Simulation summary

[rSCAN] ReW3 in Pm-3n (remark: doubtful): density of states within about 0.4 eV of the Fermi level = 0.678 states/eV per atom
[vdW-DF-C09] AlCu2Co in R-3m, neutral copper vacancy (VCu), 36-atom cell: density of states within about 0.4 eV of the Fermi level = 0.715 states/eV per atom, spin polarisation near the Fermi level = -47.37 %, net spin moment of the cell = 14.16 μB, largest spin moment on one atom = 1.621 μB
[revPBE] ordered Sn0.125Ge0.875 in Amm2, neutral tin vacancy (VSn), 32-atom cell: density of states within about 0.4 eV of the Fermi level = 0.183 states/eV per atom
[PBEsol] NbRu2Al in P4/mmm: density of states within about 0.4 eV of the Fermi level = 0.304 states/eV per atom
[PBE] PtMnSb in F-43m, antimony-site tin (SnSb), 1 in 8: density of states within about 0.4 eV of the Fermi level = 0.330 states/eV per atom, spin polarisation near the Fermi level = 52.66 %, net spin moment of the cell = 31.46 μB, largest spin moment on one atom = 3.858 μB
[revPBE] CoFe7 in Im-3m, iron-site zinc (ZnFe) (next to 8 Fe), 14.3% Zn: density of states within about 0.4 eV of the Fermi level = 0.668 states/eV per atom, spin polarisation near the Fermi level = -15.11 %, net spin moment of the cell = 16.23 μB, largest spin moment on one atom = 2.512 μB
[PBE] Sn4SiCGe4 in Imm2: density of states within about 0.4 eV of the Fermi level = 0.151 states/eV per atom
[PBEsol] VTa4TiC4 in C2/m, tantalum-site molybdenum (Mo_{Ta}) (site 1 of 2), 12.5% Mo: density of states within about 0.4 eV of the Fermi level = 0.343 states/eV per atom
[LDA] Sn4AsS2Cl in Pm: density of states within about 0.4 eV of the Fermi level = 0.120 states/eV per atom
[LDA] ordered Zr0.5Ti0.5Si in Pmn21, silicon-site germanium (GeSi) (next to 2 Si, 4 Ti and 3 Zr), 12.5% Ge: density of states within about 0.4 eV of the Fermi level = 0.351 states/eV per atom
[r2SCAN] CuAl3 in C2/m, Ga substituting for Al (next to 8 Al and 4 Cu), 2.08% Ga: density of states within about 0.4 eV of the Fermi level = 0.314 states/eV per atom
[PBEsol] cubic GaV4S8: density of states within about 0.4 eV of the Fermi level = 0.412 states/eV per atom, spin polarisation near the Fermi level = -25.11 %, largest spin moment on one atom = 1.215 μB; vs observed: GaV4S8 (rhombohedral lacunar spinel, R3m): ordered moment 0.22 μB (for V, 1.5 K, powder neutron diffraction)
[PBEsol] Sn2Ge3 in Cm, In substituting for Sn (next to 1 Ge and 3 Sn), 12.5% In: density of states within about 0.4 eV of the Fermi level = 0.135 states/eV per atom
[PBEsol] YHf2Zr in Pmm2, W substituting for Hf (next to 6 Hf, 2 Y and 4 Zr), 25% W: density of states within about 0.4 eV of the Fermi level = 1.156 states/eV per atom
[r2SCAN] beta-tin Si in I41/amd, In substituting for Si, 1 in 48: density of states within about 0.4 eV of the Fermi level = 0.351 states/eV per atom
[PBEsol] Co4NbTi in F-43m, neutral niobium vacancy (VNb), 24-atom cell: density of states within about 0.4 eV of the Fermi level = 1.434 states/eV per atom, net spin moment of the cell = 0.007 μB, largest spin moment on one atom = 0.001 μB
[LDA] VGe3 in Pm-3n, neutral vanadium vacancy (Vac_{V}), 32-atom cell: density of states within about 0.4 eV of the Fermi level = 0.680 states/eV per atom, spin polarisation near the Fermi level = -4.88 %, net spin moment of the cell = 11.49 μB, largest spin moment on one atom = 1.891 μB
[LDA] HfTiVN3 in P3m1: density of states within about 0.4 eV of the Fermi level = 0.532 states/eV per atom
[LAK] LaSi in Cmcm, lanthanum-site zirconium (ZrLa) (15-fold site), 12.5% Zr: density of states within about 0.4 eV of the Fermi level = 0.629 states/eV per atom
[r2SCAN] Pd2AgLi3H4 in Amm2: density of states within about 0.4 eV of the Fermi level = 0.090 states/eV per atom, energy of mixing from Li2PdH2 and Ag2PdH2 in the I4/mmm structure = -4.220 meV/atom
[LDA] MoCoSi4 in Cmmm: density of states within about 0.4 eV of the Fermi level = 0.636 states/eV per atom, largest spin moment on one atom = 0.003 μB
[r2SCAN] Heusler TiRu2Al in Fm-3m, Pt substituting for Ru, 1 in 16 (remark: doubtful): density of states within about 0.4 eV of the Fermi level = 0.588 states/eV per atom
[PBE+D3(BJ)] TiS2 in P-3m1, neutral interstitial sulfur (S_{i}), 27-atom cell: density of states within about 0.4 eV of the Fermi level = 0.309 states/eV per atom
[PBEsol] InZr2C MAX phase in P63/mmc, carbon-site nitrogen (NC), 1 in 8: density of states within about 0.4 eV of the Fermi level = 0.325 states/eV per atom
[optB86b-vdW] ordered Ta0.5Nb0.5As0.25P0.75 in C2: density of states within about 0.4 eV of the Fermi level = 0.217 states/eV per atom
[PBE] CuGaSSe in P3m1: density of states within about 0.4 eV of the Fermi level = 0.263 states/eV per atom
[PBEsol] ordered Sn0.5Ge0.25Si0.25 in P3m1, neutral germanium vacancy (VGe) (next to 4 Sn), 32-atom cell: density of states within about 0.4 eV of the Fermi level = 0.268 states/eV per atom
[r2SCAN] CuAl2-type CrSb2: density of states within about 0.4 eV of the Fermi level = 0.585 states/eV per atom, spin polarisation near the Fermi level = 17.77 %, largest spin moment on one atom = 3.315 μB; vs observed: CrSb2 (Pnnm): ordered moment 1.94 μB (for Cr, by neutron diffraction)
[PBE] PtSSe in P3m1, N substituting for S (site 4 of 4), 8.33% N: density of states within about 0.4 eV of the Fermi level = 0.184 states/eV per atom
[PBEsol] AlGaNAs in P3m1: density of states within about 0.4 eV of the Fermi level = 0.148 states/eV per atom
[PBEsol] HfSeTe, Nb substituting for Hf in a sheet, 25% Nb: density of states within about 0.4 eV of the Fermi level = 0.370 states/eV per atom
[PBEsol] Ir3RuO8 in Cmmm, neutral oxygen vacancy (VO) (site 2 of 3), 24-atom cell: density of states within about 0.4 eV of the Fermi level = 0.493 states/eV per atom